Within DFT (PBEsol), MgIn₂ (space group I4/mmm, no. 139) (ε_[110] = +4.5%, uniaxial) is found to have a wavenumber of the lowest-lying optical phonon at the Brillouin zone centre (negative if imaginary) of 40.42 cm-1.
Within LAK, Ta₃Ru (space group Pm3̄n, no. 223) is found to have a volume per atom of 18 A^3/atom.
Within mBEEF, LaMnSbO₆ (space group P312, no. 149) ((0001) biaxial strain, ε_∥ = +2%, ε_⊥ = 0) is found to have a magnetization M of 0.3 μ_B/atom.
Within TASK, CsK₃S₂ (space group P4̄m2, no. 115) (lattice fixed to that of CsRb₃S₂) is found to have a hole eff. mass (directional harmonic avg.) of 3.013 m0.
Within LAK, Au₂InBi (space group P4/mmm, no. 123) is found to have a ΔH_f of -0.1 eV atom⁻¹.
TaNbTe (space group P4mm, no. 99) was studied in HSE06+D3(BJ), where its density of electronic states g(E) within roughly 0.2 eV on either side of the Fermi level equals 0.532 states/eV per atom, its G_Hill equals 52.40 GPa, its modulus of elasticity (Hill average) equals 135.6 GPa, its single-crystal elastic constant C11 equals 246.8 GPa, its single-crystal elastic constant C12 equals 129.8 GPa and its single-crystal elastic constant C13 equals 53.92 GPa.
CrB-type YGe (space group Cmcm, no. 63) was studied in DFT (PBEsol), where its density of electronic states g(E) within roughly 0.2 eV on either side of the Fermi level equals 0.488 states/eV per atom, its average v_F equals 4.775 10⁵ m/s, its G_Hill equals 59.09 GPa, its modulus of elasticity (Hill average) equals 144.6 GPa, its Poisson's ratio from the Hill-averaged bulk and shear moduli equals 0.223 and its polycrystalline longitudinal elastic wave velocity v_l equals 5.219 km/s.
Cs₂NaZnF₆ (space group Fm3̄m, no. 225) was studied in WC (remark: doubtful: the average over energy may be far from the value at the Fermi level itself, and can even change the other way), where its density of electronic states g(E) within roughly 0.2 eV on either side of the Fermi level equals 1.456 states/eV per atom.
LuGeNO₂ (space group Imma, no. 74) was studied in DFT (r2SCAN), where its volume per atom equals 11 A^3/atom.
Mn4Fe3Ni (space group P-4m2) was studied in MEAM (force field) (remark: without LO-TO splitting), where its highest Γ-point phonon frequency equals 232 cm-1.
ullmannite-type IrBiSe was studied in DD-r2SCANH, where its calculated energy band gap equals 1.0 eV.
Within PET-OMat-S (machine-learned potential), Ag₂Zn₃Al₃ (space group R32, no. 155) (remark: without LO-TO splitting) is found to have a highest Γ-point phonon frequency of 339 cm-1.
NiNa₂Mn₂O₆ (space group R3, no. 146) was studied in DFT (r2SCAN), where its conduction-band effective mass equals 3.91 m0.
Pt2Ag3 (space group R-3m) was studied in DFT (r2SCAN), where its ΔH_f equals -0.1 eV atom⁻¹.
Within WC, AgNi₂VS₄ (space group P4̄2m, no. 111) (remark: doubtful: it includes the strain energy of another functional's geometry) is found to have a ΔH_f of -0.6 eV atom⁻¹.
Hf₄SnS₉Se (space group P3m1, no. 156) was studied in SevenNet-l3i5+D3(BJ) (machine-learned potential), where its G_Hill equals 26.48 GPa, its modulus of elasticity (Hill average) equals 66.06 GPa, its single-crystal elastic constant C11 equals 130.8 GPa, its single-crystal elastic constant C12 equals 36.36 GPa, its single-crystal elastic constant C13 equals 15.63 GPa and its single-crystal elastic constant C33 equals 48.29 GPa.
B2 TiPt (space group Pm-3m) was studied in SevenNet-l3i5 (machine-learned potential), where its relative total energy (Pmma phase taken as zero) equals 113.5 meV per atom.
Within PET-OMat-S (machine-learned potential), In₅AlP₅Sb (space group P3m1, no. 156) is found to have a K_0 of 55 GPa.
Within DFT (LDA), In2AlGa3Se6 (space group P1) (Cm order) is found to have a calculated energy band gap of 0.9 eV.
In₅Te₆ (space group C2/m, no. 12) ((010) plane strained biaxially by -4.5%) was studied in r2SCAN+rVV10+SOC, where its density of electronic states g(E) within roughly 0.4 eV on either side of the Fermi level equals 0.271 states/eV per atom, its energy difference ΔE with respect to the unstrained lattice equals 31.59 meV per atom and its mean in-plane normal stress in the tension-positive convention equals -3.917 GPa.
Na₄GaCl₅ (space group C2/m, no. 12) was studied in DFT (PBEsol), where its hole eff. mass (directional harmonic avg.) equals 2.082 m0.
wurtzite-kesterite Ag₂ZnSiS₄ (3 GPa) was studied in DFT (PBEsol), where its volume per atom equals 19 A^3/atom.
Within hybrid DFT (HSE06), ZnSnSe (space group P3m1, no. 156) is found to have a ΔH_f of -0.2 eV atom⁻¹.
TiRuPt₂Si₅ (space group P3m1, no. 156) (ε_[0001] = -0.75%, uniaxial) was studied in DFT (r2SCAN), where its mean transverse strain ε_trans equals 0.273 %.
Within DFT (r2SCAN), AuCuO (space group Cmcm) is found to have a mass density of 9.950 g cm⁻³, a mean nearest-neighbour (NN) spacing of 1.946 Å, a lattice constant a of 3.729 Å, a b-axis length of 7.386 Å, a lattice parameter c of 6.701 Å and an average distance from the O site to its 5 nearest neighbors of 2.264 Å.
Measurements on IF5 (C2/c) find a volume of 15.91 Å³/atom (diffraction). IF₅ (space group Cmc2₁, no. 36) was studied in PET-OMat-S+D3(BJ) (machine-learned potential), where its volume per atom equals 17 A^3/atom.
Within DFT (PBEsol), CdPt4PdSb (space group P4/mmm) is found to have a density of electronic states g(E) within roughly 0.2 eV on either side of the Fermi level of 0.387 states/eV per atom.
Within SOGGA11, CeRhIn (space group P-62m) (+1.5% biaxial strain in the (0001) plane) is found to have a volume per atom of 22 A^3/atom.
Within HLE17, Cr2MoVN4 (space group P-6m2) (P-6m2 order with 18% unlike pairs) is found to have a density of electronic states g(E) within roughly 0.4 eV on either side of the Fermi level of 0.551 states/eV per atom.
Within DFT (r2SCAN), Ta₂Nb₂VN₅ (space group P6̄m2, no. 187) ((0001) plane strained biaxially by -3%) is found to have a lattice constant a of 2.828 Å, a lattice parameter c of 14.33 Å, a mass density of 11.19 g cm⁻³, a mean nearest-neighbour (NN) spacing of 2.161 Å, a shortest V–neighbor distance in the first coordination shell of 2.090 Å and a maximum distance from V to its first-shell neighbors of 2.090 Å.
Within DFT (r2SCAN), Li2CuSbS4 (space group Pc) (+2% biaxial strain in the (001) plane) is found to have a volume per atom of 21 A^3/atom.
Experimentally, Xe (Fm-3m) at ambient pressure has a band gap of 9.3 eV (6 K, Wannier fit to the exciton series in reflectivity). Xe (space group P63/mmc) (at 4 GPa) was studied in rVV10, where its calculated energy band gap equals 6.1 eV.